Computed values

DFT (PBE) predicts that Na2LiRh3O6 [No. 12] has a mean atomic volume of 10.7 Å^3/atom.
DFT (PBEsol) gives LaSc2BiO6 [No. 25] a mean atomic volume of 14.7 Å^3/atom.
DFT-LDA gives CSi3 [No. 156] a mean atomic volume of 14.4 Å^3/atom.
DFT (r2SCAN) gives Au2O3 (gold sesquioxide) [No. 43] a mean atomic volume of 13.3 Å^3/atom. Experimentally, Au2O3 (Fdd2) has a volume of 12.95 Å³/atom (diffraction).
PET-OMAD-S (machine-learned potential) gives ZrTiSi2 [No. 11] a mean atomic volume of 16.0 Å^3/atom.
SevenNet-0 (machine-learned potential) predicts that Sn2GeSeTe2 [No. 11] has a mean atomic volume of 30.1 Å^3/atom.
DFT (PBEsol) predicts that rock-salt NbC [Fm-3m] has a mean atomic volume of 11.0 Å^3/atom. In experiments on it, the volume is 11.16 Å³/atom (diffraction).
GFN1-xTB (tight binding) predicts that Al6P3SbAs2 [No. 6] has a mean atomic volume of 21.9 Å^3/atom.
DFT (PBEsol) predicts that InGaN2 [No. 8] has a mean atomic volume of 13.3 Å^3/atom.
DFT (PBEsol) gives HfNbCN [No. 160] a mean atomic volume of 11.3 Å^3/atom.
DFT (r2SCAN) gives Ca2TiSnO6 [No. 123] a mean atomic volume of 12.3 Å^3/atom.
DFT (PBE) gives Sn3Te2 [P21/m] a mean atomic volume of 33.3 Å^3/atom.
SevenNet-0+D3(BJ) (machine-learned potential) predicts that BiSb3S3Te3 [No. 8] has a mean atomic volume of 27.9 Å^3/atom.
PET-OMat-S+D3(BJ) (machine-learned potential) predicts that wurtzite GaSb [P63mc] has a mean atomic volume of 28.8 Å^3/atom.
EAM (force field) gives PdAu [No. 129] a mean atomic volume of 15.9 Å^3/atom.
DFT (PBEsol) gives Hf2Si3GeN8 [No. 8] a mean atomic volume of 10.4 Å^3/atom.
SevenNet-0 (machine-learned potential) predicts that TiO2 (titanium(IV) oxide) [No. 137] has a mean atomic volume of 10.1 Å^3/atom. Experimentally, TiO2 (P42/mnm) has a volume of 10.38 Å³/atom (diffraction).
GFN1-xTB (tight binding) predicts that GaAl2BP4 [No. 6] has a mean atomic volume of 19.2 Å^3/atom.
DFT-LDA gives L10 NiZn [No. 123] a mean atomic volume of 11.1 Å^3/atom. Experimentally, it has a volume of 12.19 Å³/atom (diffraction).
MACE-MPA-0 (machine-learned potential) gives delafossite PdCoO2 [No. 166] a mean atomic volume of 11.0 Å^3/atom.
DFT (PBEsol) gives YRe2SiB [No. 63] a mean atomic volume of 15.8 Å^3/atom.
DFT (PBEsol) gives CdZn2Se3 [No. 186] a mean atomic volume of 24.2 Å^3/atom.
DFT (PBEsol) predicts that NaGaSi2O6 [C2/c] has a mean atomic volume of 10.6 Å^3/atom. In the lab, it shows a volume of 10.43 Å³/atom (295 K, diffraction).
MACE-MPA-0 (machine-learned potential) predicts that ScBi3O4Se2 [No. 38] has a mean atomic volume of 18.4 Å^3/atom.